First-principles data

With r²SCAN+rVV10, we obtain for Cs2GeTe3 (C2/m) a volume of 46.2 Å³/atom.
Calculations on trigonal Mn₃Te₂Se₄ (No. 156) with r²SCAN+rVV10 yield a volume of 22.6 Å³/atom.
With DFT (r2SCAN), we obtain for orthorhombic CsP₂N₃F₂ (No. 31) a volume of 17.2 Å³/atom.
Calculations on Co2FeO3F (Ima2) with r²SCAN+U+rVV10 yield a volume of 11.0 Å³/atom.
Calculations on TiV2S3 (P63/mmc) with DFT-PBE yield a volume of 13.9 Å³/atom.
Calculations on tetragonal Ta₂RePd (No. 123) with DFT-PBE yield a volume of 16.7 Å³/atom.
With r²SCAN+U, we obtain for monoclinic VP₂O₇ (No. 14) a volume of 10.6 Å³/atom. Measurements on VP2O7 (P21) find a volume of 12.38 Å³/atom (diffraction).
With DFT-PBE, we obtain for Heusler Co₂MnSn a volume of 13.4 Å³/atom. In the lab, it shows a volume of 13.57 Å³/atom (diffraction).